Calculated properties

Calculations on lanthanum rhodium telluride (LaRhTe) (space group Pnma) with r2SCAN yield a mean atomic volume of 24.9 A^3/atom.

With r2SCAN, we obtain for cobalt arsenide (CoAs2) (space group Fdd2) a mean atomic volume of 15.3 A^3/atom. In the lab, CoAs2 (P21/c) shows a volume of 15.42 Å³/atom (diffraction).

Calculations on BaAuSn intermetallic (space group P-62m) with PBE yield a mean atomic volume of 30.3 A^3/atom.

Calculations on aluminum niobium oxide (AlNbO4) (space group Cmcm) with r2SCAN+rVV10 yield a mean atomic volume of 11.9 A^3/atom.

With PBE, we obtain for strontium uranium telluride (Sr2UTe3) (space group C2/m) a mean atomic volume of 35.0 A^3/atom.

With r2SCAN, we obtain for scandium iron arsenide (Sc2Fe3As) (space group P6_3/mmc) a mean atomic volume of 14.9 A^3/atom.

With PBE, we obtain for lithium cobalt germanide (LiCo6Ge6) (space group P6/mmm) a mean atomic volume of 13.0 A^3/atom. Measurements on it find a volume of 13.12 Å³/atom (diffraction).

Calculations on Sr2CoO3Br (space group P4/nmm) with PBE yield a mean atomic volume of 18.1 A^3/atom.